| Formula | Symmetry | System | observed | Theory | Remark | Result |
|---|---|---|---|---|---|---|
| beta-cobalt | - | - | Co (cubic close-packed (fcc), nanocrystalline, Fm-3m): ordered moment = 1.8 μB (film, 21.6 nm, for Co, 300 K, SQUID magnetometry) | TM | - | density of electronic states g(E) within roughly 0.2 eV on either side of the Fermi level 1.032 states/eV per atom; avg. Fermi velocity v_F 4.090 10⁵ m/s; spin polarisation in the vicinity of the Fermi level -72.49 %; largest atomic spin magnetic moment 1.695 μB |
| Ni-Cu-Sn compound NiCu2Sn4 | C2/m, #12 | (001) face, 5.1 Å thick | - | BEEF-vdW | doubtful | density of electronic states g(E) within roughly 0.2 eV on either side of the Fermi level 0.346 states/eV per atom |
| Ni-Ag-Cu compound NiAg2Cu4 | R3m, #160 | - | - | HSEsol | - | density of electronic states g(E) within roughly 0.2 eV on either side of the Fermi level 0.306 states/eV per atom |
| Ti3Te2 | I4/mmm | sheet, 2 layers | - | mBEEF | - | density of electronic states g(E) within roughly 0.2 eV on either side of the Fermi level 0.729 states/eV per atom |
| Ti6N5 (titanium nitride) | C2/m, #12 | (110) face, 8.5 Å thick | - | DFT-r2SCAN | - | density of electronic states g(E) within roughly 0.2 eV on either side of the Fermi level 0.514 states/eV per atom |
| Ba6PN2(010) | C2/m, #12 | 8.2 Å thick | - | DFT-PBEsol | - | density of electronic states g(E) within roughly 0.2 eV on either side of the Fermi level 0.400 states/eV per atom |
| GaSnTe (gallium tin telluride) | R-3m, #166 | 2D form, layer count 2 | - | r2SCAN+rVV10 | - | density of electronic states g(E) within roughly 0.2 eV on either side of the Fermi level 0.058 states/eV per atom |
| Sr-La-Cu compound SrLa2Cu6 | - | (10-10) surface slab, thickness ≈ 13 Å, indexed as {11-20} in the underlying hexagonal cell, Li substituted for the outermost Cu | - | HISS | - | density of electronic states g(E) within roughly 0.2 eV on either side of the Fermi level 0.537 states/eV per atom; spin polarisation in the vicinity of the Fermi level 7.96 %; largest atomic spin magnetic moment 0.192 μB |
| Ta2PtPd4 | C2/m | - | - | TM | - | density of electronic states g(E) within roughly 0.2 eV on either side of the Fermi level 0.510 states/eV per atom |
| RbCuFCl2(100) | I4/mcm, #140 | 7.3 Å thick | - | r2SCAN+D4 | doubtful: the k-mesh, or the interpolation on it, may be too coarse | density of electronic states g(E) within roughly 0.2 eV on either side of the Fermi level 0.215 states/eV per atom |
| Ag2Cu7 | P-31m | (11-20) surface, 6.8 Å film | - | DFT-HSE06 | doubtful | density of electronic states g(E) within roughly 0.2 eV on either side of the Fermi level 0.252 states/eV per atom |
| Nb2CrRuN2 (niobium chromium ruthenium nitride) | P4mm, #99 | (110) face, 8.5 Å thick | - | DFT-PBEsol | - | density of electronic states g(E) within roughly 0.2 eV on either side of the Fermi level 0.706 states/eV per atom |